DFT results

According to PBEsol, Co<sub>5</sub>Ga [Cmmm, No. 65] has a lowest optical-branch frequency at the BZ center (negative for an imaginary mode) of 141.7 cm-1.
According to r²SCAN, SrAg<sub>2</sub>S<sub>2</sub> [I4/mmm, No. 139] has a computed lowest direct bandgap of 1.344 eV.
At the PET-MAD-S 1.6 (machine-learned potential) level, KGaS2 [I4/mcm] shows a lowest optical-branch frequency at the BZ center (negative for an imaginary mode) of 88.66 cm-1.
At the PBEsol level, Ga<sub>2</sub>AlBSb<sub>4</sub> [I-42m, No. 121] shows a bulk elastic modulus of 62 GPa.
At the PBEsol level, SiO2 [P6322] (+1.12% shear strain between [11-20] and [1-100]) (remark: without LO-TO splitting) shows a highest phonon wavenumber at q = 0 (without LO–TO splitting) of 1242 cm-1. When unstrained SiO2 (P42/mnm) is measured, the highest zone-centre phonon is 966.2 cm⁻¹ (Raman).
At the vdW-DF level, SrCa<sub>2</sub>LaRh [P4/mmm, No. 123] shows a volume per atom of 37.5 Å^3/atom.
At the TASK level, Al<sub>3</sub>SbAs<sub>2</sub> [I-4m2, No. 119] (remark: doubtful) shows an electron effective mass of 0.34 mₑ.
At the r²SCAN level, BiSF [P6<sub>3</sub>mc, No. 186] (remark: without LO-TO splitting) shows a highest phonon wavenumber at q = 0 (without LO–TO splitting) of 280 cm-1.
According to PET-MAD-S 1.6 (machine-learned potential), RbLi2InBr4Cl2 [P-1, #2] has a shear modulus (VRH average) of 8.51 GPa, a Young's modulus (Voigt–Reuss–Hill average) of 21.64 GPa, a maximum zone-centre phonon frequency ω<sub>max</sub> of the modelled cell of 293.0 cm-1, an excess enthalpy over a mechanical mixture of R-3 RbLi<sub>2</sub>InCl<sub>6</sub> and R-3 RbLi<sub>2</sub>InBr<sub>6</sub> of -1.463 meV per atom, a Voigt-Reuss-Hill Poisson ratio ν<sub>VRH</sub> of 0.271 and a longitudinal sound speed in the polycrystalline material of 2.887 km/s.
At the HSE06 level, AlBN2 [P3m1] (+6.75% shear strain between [11-20] and [1-100]) shows a computed band gap E<sub>g</sub> of 5.19 eV.
At the optB88-vdW level, InGa2P2Sb [Imm2] shows a computed band gap E<sub>g</sub> of 0.00 eV.
According to r²SCAN, HfCdZn<sub>4</sub> [P4/mmm, No. 123] has a ρ<sub>0λ</sub> along c of 19.23 10⁻¹⁶ Ω m².